First-principles data

## Zn3Cd3Se2Te4 in Cm, monoclinic
DFT (r2SCAN) results
calculated energy gap: 0.79 eV

## RuCu in P4mm
HSE12 results
calculated energy gap: 0.00 eV

## Sn4SiGe3 in Pmm2, orthorhombic, +6.75% shear strain between [001] and [100]
DFT-LDA results
calculated energy gap: 0.00 eV

## C54 niobium disilicide in Fddd, orthorhombic
hybrid DFT (HSE06) results
calculated energy gap: 0.00 eV
expt.: NbSi2 (P6222): band gap = 0 eV (a metal, no gap)

## AgAu5 in P4/mmm, tetragonal
SOGGA results
calculated energy gap: 0.00 eV

## SnPtLa in P-6m2, hexagonal, -1.2% biaxial strain in the (11-20) plane
HSEsol results
calculated energy gap: 0.00 eV

## Cd2SSe in I-42d, tetragonal
M11-L results
calculated energy gap: 1.39 eV

## Ca3In2O6 in I4/mmm, at 6 GPa
GW (G₀W₀@r²SCAN) results
calculated energy gap: 2.57 eV

## TiGe in P63/mmc, hexagonal
DFT-LDA results
calculated energy gap: 0.00 eV

## B19 PtMo, +2.4% shear strain between [010] and [001]
HISS results
calculated energy gap: 0.00 eV

## In2Rh in Fm-3m, cubic
M06-SX results
calculated energy gap: 0.00 eV

## GaTl3Sr2P4 in Cm, monoclinic
DFT (r2SCAN) results
calculated energy gap: 0.00 eV

## AgY2Cd in Fm-3m, cubic
HSE12s results
calculated energy gap: 0.00 eV

## Ga6As5Sb in P-4m2
GW (G₀W₀@HSE06) results
calculated energy gap: 1.37 eV

## rock-salt yttrium nitride
rSCAN results
calculated energy gap: 0.56 eV
expt.: band gap = 1.5 eV

## Au2Pt3 in R-3m, rhombohedral
hybrid DFT (HSE06) results
calculated energy gap: 0.00 eV

## Ni4LiCu in P2/m
hybrid DFT (HSE06) results
calculated energy gap: 0.00 eV

## AlInIr2 in P4/mmm, tetragonal
hybrid DFT (HSE06) results
calculated energy gap: 0.00 eV

## MgNiCo2N in P4/mmm, tetragonal
hybrid DFT (HSE06) results
remark: doubtful: the cell isn't fully relaxed
calculated energy gap: 0.00 eV

## AgPd5Si in P4/mmm, tetragonal
optB88-vdW results
calculated energy gap: 0.00 eV

## In2LaRbCl6 in R3, rhombohedral, +0.8% biaxial strain in the (10-10) plane
r²SCANh results
calculated energy gap: 4.48 eV

## Bi2Zn3Sr3AsH3 in R3, rhombohedral
DD-PBE0 results
calculated energy gap: 1.18 eV

## GaYN2 in R3m, rhombohedral, on the lattice of ScGaN2
MS1 results
calculated energy gap: 1.82 eV

## β-beryllium oxide
hybrid DFT (HSE06) results
calculated energy gap: 9.15 eV
expt.: BeO (P63mc): band gap = 10.6 eV

## Cu2InAlOSe3 in P1
r²SCANh results
calculated energy gap: 0.88 eV

## L10 PtV, +2% biaxial strain in the (001) plane
HSE12s+SOC results
calculated energy gap: 0.00 eV

## Ta3C2 in P-3m1, trigonal
hybrid DFT (HSE06) results
calculated energy gap: 0.00 eV

## ZrTi3 in P-6m2, hexagonal
hybrid DFT (HSE06) results
calculated energy gap: 0.00 eV
expt.: Ti0.75Zr0.25 (alloy, α (hcp), P63/mmc): band gap = 0 eV (a metal, no gap)

## Ag2SrS2 in P-3m1, trigonal
HISS+SOC results
calculated energy gap: 2.32 eV

## GaZn2SrSi in I4mm, tetragonal
HISS results
calculated energy gap: 0.00 eV

## PtCs2I2Br2 in Pmm2, orthorhombic
LAK results
calculated energy gap: 1.70 eV

## In2AgS3I in Cm, monoclinic
DFT-LDA results
calculated energy gap: 0.42 eV